With r2SCAN meta-GGA, we obtain for Sr2ZnSn2OS6 [P-42_1m] an a-axis lattice constant of 9.702 angstrom and a unit-cell edge length c of 6.367 angstrom. As measured, Sr2ZnSn2OS6 (P-421m) has a = 9.664, c = 6.33 Å (tetragonal).
Calculations on MgZn2-type GdRu2 with rev-vdW-DF2 yield an a-axis lattice constant of 5.237 angstrom and a unit-cell edge length c of 8.959 angstrom. Experiment gives GdRu2 (P63/mmc) a = 5.276, c = 8.904 Å (MgZn2 type (C14)).
With vdW-DF-cx, we obtain for Fe3Al2Si3O12 [Ia-3d] an a-axis lattice constant of 11.517 angstrom. Measurements on it find a = 11.51 Å (almandite (garnet, S1_4)).
Calculations on ceria (CeO2) [Fm-3m] with HSE06 hybrid DFT yield an a-axis lattice constant of 5.394 angstrom. Experiment gives it a = 5.411 Å (fluorite, powder, after six TPR/OSC redox cycles, XRD).
Calculations on B2 ScCu [Pm-3m] with AM05 yield an a-axis lattice constant of 3.215 angstrom. In the lab, it shows a = 3.256 Å (CsCl type, 298 K).
Calculations on Na3Si17 [Fd-3m] with r2SCAN+rVV10 yield an a-axis lattice constant of 14.692 angstrom. In experiments on it, a = 14.717 Å (single crystal, X-ray diffraction from).
Calculations on NaInTe2 [I4/mcm] with MS2 yield an a-axis lattice constant of 8.261 angstrom and a unit-cell edge length c of 7.133 angstrom. Experiment gives it a = 8.33, c = 7.27 Å.
With HSE06 hybrid DFT, we obtain for Na3Sn2ClF6 [R-3c] an a-axis lattice constant of 5.796 angstrom and a unit-cell edge length c of 44.056 angstrom. Experiment gives it a = 5.741, c = 43.503 Å (296 K, X-ray diffraction).
With LAK, we obtain for kesterite Cu2ZnGeS4 an a-axis lattice constant of 5.402 angstrom and a unit-cell edge length c of 10.670 angstrom. Measurements on it find a = 5.342, c = 10.51 Å (X-ray diffraction).
With r2SCANh, we obtain for LaNiO2 [P4/mmm] an a-axis lattice constant of 3.960 angstrom and a unit-cell edge length c of 3.345 angstrom. When it is measured, a = 3.958, c = 3.363 Å (infinite-layer tetragonal, 300 K, powder XRD).
With r2SCAN+U, we obtain for K2Mn(SO4)2·2H2O [P-1] an a-axis lattice constant of 6.543 angstrom, a length of lattice vector b of 7.312 angstrom, a unit-cell edge length c of 10.693 angstrom, a unit cell angle ∠(b, c) of 72.76 °, a lattice angle β of 74.07 ° and an interaxial angle gamma of 69.93 °.
Calculations on Eu2W3O12 [C2/c] with r2SCAN meta-GGA yield an a-axis lattice constant of 7.678 angstrom, a length of lattice vector b of 11.409 angstrom, a unit-cell edge length c of 11.497 angstrom and a lattice angle β of 109.32 °.